Calculated properties

| formula | symmetry | case | functional | remark | result | lab value |
|---|---|---|---|---|---|---|
| monoclinic Ag5Au2 | C2/m | +2% biaxial strain parallel to (100) | PET-OMAD-S (machine-learned potential) | - | volume 17 Å³/atom | - |
| tetragonal CaY2GaO | P4/mmm | - | r2SCAN meta-GGA | - | lattice constant a 4.714 Å; lattice constant c 4.671 Å; density 4.858 g/cm³; mean distance to the nearest neighbour 2.540 Å | - |
| orthorhombic Sc3Ga2Al3P8 | Cmm2 | - | PET-OMAD-S (machine-learned potential) | - | lowest optical phonon at the zone centre (negative if imaginary) 42.03 cm⁻¹ | - |
| orthorhombic Ga2AlB2N5 | Imm2 | strained +1.8% in shear between [010] and [001] | DFT (PBEsol) | doubtful: two programs disagree under PBEsol | mean electron effective mass 0.46 m_e | - |
| triclinic C4H6N4O3Se2 | P-1 | -0.8% biaxial strain parallel to (100) | MS1 | - | calculated smallest direct gap 3.478 eV | - |
| hexagonal NaPuCO5 | P63/mmc | +2.4% biaxial strain parallel to (11-20) | DFT (PBEsol) | - | volume 13 Å³/atom | - |
| tetragonal Cs2PbF2Br4 | I4/mmm | - | HSE06 hybrid DFT | - | mean electron effective mass 0.60 m_e | - |
| orthorhombic Hg3ZnS2Se2 | Cmm2 | - | TM | - | reflectance at 589 nm 31.37 %; refractive index at 589 nm 3.347; extinction coefficient at 589 nm 0.783; refractive index at 193 nm 2.201; extinction coefficient at 193 nm 1.488 | - |
| tetragonal Hg3SeTe2 | I-4m2 | pressure: 2 GPa | PET-OMat-S (machine-learned potential) | - | lowest optical phonon at the zone centre (negative if imaginary) 17.12 cm⁻¹ | - |
| AuSbS2 | Pnma | - | GW (G0W0 from PBE) | - | onset of strong absorption (10 per μm) 1.830 eV; reflectance at 589 nm 43.25 %; refractive index at 589 nm 4.572; extinction coefficient at 589 nm 1.086; refractive index at 193 nm 1.781; extinction coefficient at 193 nm 1.960 | - |
| tetragonal Fe6GaTl | P4/mmm | +1.5% biaxial strain parallel to (001) | DFT (PBEsol) | - | volume 13 Å³/atom | - |
| orthorhombic europium(II) iodide | Pnma | - | DFT (PBEsol) | - | bulk modulus 18 GPa | - |
| RbMgAuTe2 | Cmme | - | PET-MAD-S 1.6 (machine-learned potential) | without LO-TO splitting | highest zone-center phonon frequency 285 cm-1 | - |
| chalcopyrite AgInS2 | I-42d | -0.5% uniaxial strain along [110] | HSE06 hybrid DFT | - | calculated band gap 1.6 eV | unstrained AgInS2 (I-42d): band gap = 1.87 eV (300 K) |
| cubic Ti3Sn | Pm-3m | +2.4% biaxial strain parallel to (110) | DFT-LDA | - | volume 17 Å³/atom | - |
| MnB4 | Immm | - | r2SCAN meta-GGA | - | longest distance from B to its first shell of neighbours 2.186 Å | - |
| BiSbTe3 | - | sheet, +4% uniaxial strain along a shortest lattice vector, other dimensions held | DFT (PBEsol) | - | ionization energy 5.2 eV | - |
| tetragonal yttrium orthovanadate | I41/amd | -1% biaxial strain parallel to (100) | DFT-LDA | - | calculated smallest direct gap 2.930 eV | unstrained YVO4 (I41/amd): band gap = 3.8 eV |
| hexagonal BeAl2P2 | P63/mmc | - | DFT (PBEsol) | - | lowest optical phonon at the zone centre (negative if imaginary) 11.61 cm⁻¹ | - |
| CsCl-type LuZn | - | -2.4% biaxial strain parallel to (001) | PBEsol+D3(BJ) | - | density of states within about 0.2 eV of the Fermi level 0.883 states/eV per atom; mean Fermi velocity 3.607 10⁵ m/s; energy relative to the unstrained cell 7.604 meV/atom; mean in-plane stress, positive in tension -2.560 GPa | - |
| triclinic tantalum pentoxide | P-1 | - | GW (G0W0 from HSE06) | - | calculated smallest direct gap 5.762 eV | Ta2O5 (Amm2): band gap = 4.0 eV (powder, diffuse reflectance) |
| delafossite CuAlO2 | R-3m | +2% uniaxial strain along [0001] | PET-MAD-S 1.6 (machine-learned potential) | - | energy relative to the unstrained cell 6.488 meV/atom; uniaxial stress, positive in tension 10.37 GPa | - |
| trigonal magnesium orthosilicate | P-3m1 | - | HSE06 hybrid DFT | - | calculated band gap 6.7 eV | Mg2SiO4 (forsterite, Pnma): band gap = 8.7 eV (300 K, normal-incidence specular reflectance) |
| monoclinic ordered Al0.5Ga0.5Te | Cm | - | DFT-LDA | doubtful | mean electron effective mass 0.27 m_e | - |
| tetragonal Rb2CuAuCl2Br4 | I4/mmm | - | HSE06 hybrid DFT | - | lattice constant a 7.644 Å; lattice constant c 10.93 Å; density 4.274 g/cm³; mean distance to the nearest neighbour 2.644 Å | - |
| trigonal Hg2Mg2SeTe3 | P3m1 | - | PET-OMat-S (machine-learned potential) | - | volume 34 Å³/atom | - |
| Ti5Cr | Cmmm | +1.5% shear strain between [001] and [010] | MACE-MPA-0 (machine-learned potential) | - | energy relative to the unstrained cell 0.390 meV/atom; shear stress 0.521 GPa | - |
| triclinic Mg4TiSnO8 | P-1 | -1.5% biaxial strain parallel to (001) | r2SCAN meta-GGA | - | mean electron effective mass 1.24 m_e | - |
| orthorhombic K2MnSe2 | Ibam | - | r2SCAN meta-GGA | not the ground state | net magnetic moment 1.0 μB/atom | - |
| tetragonal ZrNb9 | P4/mmm | - | GFN1-xTB (tight binding) | - | volume 20 Å³/atom | - |
| rhombohedral InAl4P4Sb | R3m | +3% biaxial strain parallel to (0001) | HSE06 hybrid DFT | - | calculated band gap 1.2 eV | - |
| tetragonal TaNTe | P4/nmm | - | rVV10 | - | volume 20 Å³/atom | - |